| Compound | Symmetry | System | Method | Remark | Result | measured |
|---|---|---|---|---|---|---|
| FeSn | Cmmm, no. 65 | - | BEEF-vdW | - | volume 18 Å³ per atom | FeSn (P6/mmm): volume = 18.15 Å³/atom (diffraction) |
| ordered Sc₀.₂Ga₀.₄Al₀.₄N | R3m, no. 160 | +1% biaxial strain in the (0001) plane, other dimensions held | HSE06 | without LO-TO splitting | highest zone-center phonon 803 cm⁻¹ | - |
| LaY₄Ag | P4/mmm, no. 123 | - | HSE06 | - | bulk modulus 39 GPa | - |
| MgY₃N | Pmmm, no. 47 | - | PET-OMat-S (machine-learned potential) | - | formation energy -0.7 eV per atom | - |
| MoSiSb | P4/nmm, no. 129 | - | mBEEF | - | density of states within about 0.2 eV of the Fermi level 0.598 states/eV per atom | - |
| CaMg₂ZnBi₂N₆ | P1, no. 1 | - | HSE06 | - | calculated band gap 1.3 eV | - |
| Ga₂AlAsSb₂ | P3m1, no. 156 | - | PBEsol | without LO-TO splitting | highest zone-center phonon 351 cm⁻¹ | - |
| Zn5Se4Te | I-4m2 | +2% biaxial strain in the (100) plane, other dimensions held | PBEsol | - | energy relative to the unstrained cell 8.068 meV/atom; mean in-plane stress, positive in tension 2.644 GPa | - |
| InGa2AlSb3As | P1 | - | HISS | - | bulk modulus 61 GPa | - |
| MgZn₂SeTe₂ | P3m1, no. 156 | +1.2% uniaxial strain along [0001] | r2SCAN | - | calculated smallest direct gap 1.026 eV | - |
| Sr₂TiAlO₆ | Fm3̄m, no. 225 | on the lattice of Sr2ZrAlO6 | SCAN | - | density of states within about 0.2 eV of the Fermi level 0.454 states/eV per atom | - |
| Li₂CuAs | F4̄3m, no. 216 | - | r2SCAN | doubtful: two programs disagree under PBEsol | mean lattice thermal conductivity at 300 K 2.640 W/(m K); mean lattice thermal conductivity at 300 K with a single isotope of each element 2.662 W/(m K) | - |
| Cs₂LiRhCl₆ | P3̄m1, no. 164 | - | r2SCAN | - | formation energy -1.8 eV per atom | - |
| IrO2 | P42/mnm | - | SevenNet-l3i5 (machine-learned potential) | - | volume 11 Å³ per atom | volume = 10.68 Å³/atom (diffraction) |
| CdO | P42/mnm | - | PBEsol | - | shear modulus (Hill average) 13.44 GPa; Young's modulus (Hill average) 38.44 GPa; elastic constant C11 92.81 GPa; elastic constant C12 80.71 GPa; elastic constant C13 97.16 GPa; elastic constant C33 155.9 GPa | - |
| PtAsS | Pmn21 | - | PBEsol | - | longitudinal speed of sound in a polycrystal 4.527 km/s; transverse speed of sound in a polycrystal 2.037 km/s; elastic Debye temperature 260.5 K | - |